[r²SCAN] CsRbIrGe (P3m1): net moment = 0.00 μB/atom
[r²SCAN] HeSi5V10 (I422), no spin: density = 5.30 g/cm³, cohesive energy = 4.60 eV/atom, states at Fermi level = 0.885 per eV per atom
[r²SCAN+rVV10] hexagonal AlO3Y (P63/mmc): net moment = 0.00 μB/atom
[r²SCAN] GaK2Pd3 (P63/mmc): density = 6.37 g/cm³, cohesive energy = 3.03 eV/atom, states at Fermi level = 0.24 per eV per atom
[the study of a defect (r²SCAN+rVV10, against HSE06's band edges, with one trapped carrier's self-interaction removed)] Mg2PoSe (I-42d), Li_Mg: defect's formation energy in mid-gap, under the growth that favours it = 0.68 eV
[r²SCAN] B2CIr2Y (I4/mmm): density = 11.22 g/cm³, energy above competing phases = 61 meV/atom, cohesive energy = 7.03 eV/atom, states at Fermi level = 0.31 per eV per atom
[band alignment in G0W0 (on r²SCAN's bands)] TlYO2Br2 (P21/m), (001) surface: ionisation energy by G0W0 = 8.78 eV, electron affinity by G0W0 at the most stable face = 5.60 eV
[r²SCAN] BAs doped to 10^19.78 cm⁻³ with beryllium, grown at 900 °C in 10^−1 bar of hydrogen with the anion chemical potential a fraction 0.5 of the way from the anion-poor to the anion-rich limit, and subsequently annealed at 700 °C (remark: in holes, at the solubility limit): log10 of the doping limit per cm³ = 19.52
[r²SCAN] O5Sr2W (Pnma): volume = 13.7 Å³/atom
[G0W0 from r²SCAN] CdHg2MgS4 (P-4m2), start: r²SCAN: least direct gap by G0W0 from r2SCAN = 1.17 eV, excess of the least direct gap over the band gap by G0W0 from r2SCAN = 0.00 eV
[a learned potential, on slabs that it relaxed and DFT didn't] Gd3IO4 (I-4m2): mean surface energy of the equilibrium shape, from slabs that a learned potential relaxed and DFT didn't = 0.65 J/m², share of the equilibrium shape on its main form of face, from slabs that a learned potential relaxed and DFT didn't = 44 %, flatness of the equilibrium shape, from slabs that a learned potential relaxed and DFT didn't = 2.24, elongation of the equilibrium shape, from slabs that a learned potential relaxed and DFT didn't = 1, sphericity of the equilibrium shape, from slabs that a learned potential relaxed and DFT didn't = 0.83
[r²SCAN] Al20BaTi2 (Fd-3m): energy of formation = -0.17 eV/atom
[r²SCAN] Be4N12P6S (P1): volume = 10.7 Å³/atom
[PBE] B2CeRh3 (P6/mmm): volume = 13.4 Å³/atom; vs measured: volume 13.30 Å³/atom (diffraction)
[PBE] BaPd5 (P6/mmm): net moment = 0.00 μB/atom
[r²SCAN] BN: monolayer hexagonal BN with 3 C added and 1 N removed, structure ec8055: energy from the start = -0.94 eV
[effective-mass theory with HSE06 parameters and dopant level] P-doped Si (3.5×10¹⁴ cm⁻³) (remark: the next with an even envelope): splitting to the next level = 7.24 meV
[r²SCAN] Si: the Si(001) surface with 1 Br, 1 P and 1 Si added, structure 528bdc: energy from the start = -0.36 eV
[r²SCAN+D4] β-O2Te: exfoliation energy = 25.1 meV/Å², exfoliation energy without the dispersion term = 12.6 meV/Å²
[r²SCAN] B2N3Ni2Np3 (I4/mmm): volume = 12.4 Å³/atom
[r²SCAN] F2OTh (P63/mmc): energy of formation = -4.35 eV/atom; vs measured: F2OTh (phase not stated): formation enthalpy -1663.8 kJ/mol (298 K)
[r²SCAN] Cu2P2Th (P-3m1): volume = 18.1 Å³/atom; vs measured: volume 18.18 Å³/atom (diffraction)
[PBEsol] CsCl-type MgTl: energy of formation = -0.08 eV/atom; vs measured: formation enthalpy -12 kcal/mol (298 K)
[r²SCAN] HfRh2Sn (I4/mmm): energy of formation = -0.84 eV/atom